DFT results

| Compound | Symmetry | System | Functional | Remark | Result | experiment |
|---|---|---|---|---|---|---|
| Cu₃TaAs₂I₂ | Cmm2 | (010) biaxial strain, ε = -0.75% | DFT (PBE) | doubtful | electron effective mass m* 0.96 m_e | - |
| SnReS₂Se₂ | Cm | - | DFT-LDA | - | DOS within ~0.2 eV of EF 0.678 states/eV per atom; spin polarization near the Fermi level 7.63 %; largest on-site spin moment 0.591 Bohr magnetons | - |
| HfZrS₄ | Pmmn | - | DFT (PBE) | doubtful: it includes the strain energy of another functional's geometry | enthalpy of formation -1.37 eV/atom | - |
| Mo2Fe2N | P4/mmm | - | DFT (PBE) | - | net magnetic moment μ 0.22 Bohr magnetons per atom | - |
| Ge₃Si₃N₈ | Imm2 | (001) biaxial strain, ε = -0.75% | DFT (PBEsol) | - | unit cell dimension a 5.609 Å; b lattice parameter 5.632 Å; lattice constant c 8.060 Å; density 5.402 g/cm3; nearest-neighbor distance averaged over all atoms 1.856 Å; shortest bond length from Ge to its first coordination sphere 1.857 Å | - |
| CaCoO₂ | P4/mmm | - | DFT (PBE) | - | unit cell dimension a 3.817 Å; lattice constant c 3.237 Å; density 4.612 g/cm3; nearest-neighbor distance averaged over all atoms 2.057 Å; shortest bond length from Ca to its first coordination sphere 2.502 Å; d_max from Ca to its first coordination shell 2.502 Å | - |
| 2H-WTe₂ | P6₃/mmc | (0001) biaxial strain, ε = -1.5% | PBE0 | - | calculated electronic band gap 1.81 eV | WTe2 (1T' monolayer, Pmn21): band gap = 0.06 eV (monolayer, film, ARPES) |
| CdCo2O3 | P3m1 | at 16 GPa | DFT (PBE) | - | net magnetic moment μ 0.92 Bohr magnetons per atom | - |
| Ge₂SiC | Cm | under uniaxial strain of +1.5% in the [001] direction | DFT (PBEsol) | - | volume 16.1 Å³/atom | - |
| Ga₃Al₅As₈ | P3m1 | (112̄0) biaxial strain, ε = -1.2% | r2SCAN meta-GGA | - | unit cell dimension a 3.973 Å; lattice constant c 26.03 Å; density 4.361 g/cm3; nearest-neighbor distance averaged over all atoms 2.436 Å; shortest bond length from As to its first coordination sphere 2.434 Å; d_max from As to its first coordination shell 2.450 Å | - |
| HgMgS₂ | P3m1 | under uniaxial strain of -2% in the [0001] direction | DFT (PBE) | - | lowest Γ-point phonon frequency excluding acoustic modes (imaginary reported as negative) 46.61 cm-1 | - |
| cinnabar-type HgTe | - | (0001) biaxial strain, ε = +1.5% | GW (G₀W₀@PBE) | - | calculated min. direct gap 0.820 eV | unstrained HgTe (F-43m): band gap = 0 eV (a semimetal, at an unstated temperature) |
| Ti2N2O | Cmc21 | - | SevenNet-0+D3(BJ) (machine-learned potential) | - | polycrystalline shear modulus in the Voigt-Reuss-Hill approximation 24.50 GPa; isotropic Young's modulus in the Voigt–Reuss–Hill (VRH) scheme 60.63 GPa; νH 0.237; longitudinal sound velocity vl (polycrystalline) 4.848 km/s; polycrystalline transverse sound velocity 2.846 km/s; Debye temperature from elastic constants 378.0 K | - |
| delta-NbN | - | - | revPBE | - | volume 10.9 Å³/atom | volume = 10.47 Å³/atom (diffraction) |
| Hf₅CN₄ | R3̄m | - | r2SCAN meta-GGA | doubtful: it includes the strain energy of another functional's geometry | enthalpy of formation -1.85 eV/atom | - |
| RuCo₂NiSi₈ | Pmmm | - | optB86b-vdW | doubtful: it includes the strain energy of another functional's geometry | enthalpy of formation -0.39 eV/atom | - |